compound & symmetry & case & lab value & theory & volume per atom [Å³/atom] \\
\hline
HIrS$_{2}$ & P3m1 & - & - & r²SCAN & 16 \\
Ag$_{2}$CdSiS$_{4}$ & Pmn2$_{1}$ & -1.2% biaxial strain in the (010) plane & - & r2SCAN+D3(BJ)+SOC & 22 \\
Mg$_{2}$Si & Fm-3m & +1% biaxial strain in the (110) plane & unstrained Mg2Si (Fm-3m): volume 21.22 Å³/atom (diffraction) & PBEsol & 21 \\
h-BN & P63/mmc & - & volume 9.04 Å³/atom (diffraction) & LDA & 9 \\
PdNiSi$_{2}$ & Cm & - & - & PBEsol & 13 \\
B3AlP2Sb2 & P3m1 & - & - & MS-PBEl & 17 \\
NiRhSi$_{4}$ & P4/mmm & - & - & r²SCAN & 14 \\
NiAlGe & F-43m & at 8 GPa & - & PBEsol & 14 \\
Cs$_{2}$Li$_{4}$Br$_{5}$Cl & I-42m & - & - & r²SCAN & 29 \\
Hf$_{2}$IClBr$_{4}$ & Pm & - & - & rVV10 & 31 \\
BaAg$_{2}$SiSe$_{4}$ & I222 & - & - & PBEsol & 25 \\
Na2Cd2F4BrCl & I4mm & - & - & r2SCAN+D4 & 20 \\
InScZnO$_{4}$ & R3m & - & - & r²SCAN & 13 \\
Y$_{5}$SbP$_{4}$ & Immm & - & - & SevenNet-l3i5 (machine-learned potential) & 24 \\
BiVO$_{4}$ & C2 & - & BiVO4 (Pbcn): volume 13.51 Å³/atom (diffraction) & HSE06 & 17 \\
LiF & Fm-3m & - & volume 8.17 Å³/atom (diffraction) & PET-OMAD-S (machine-learned potential) & 8 \\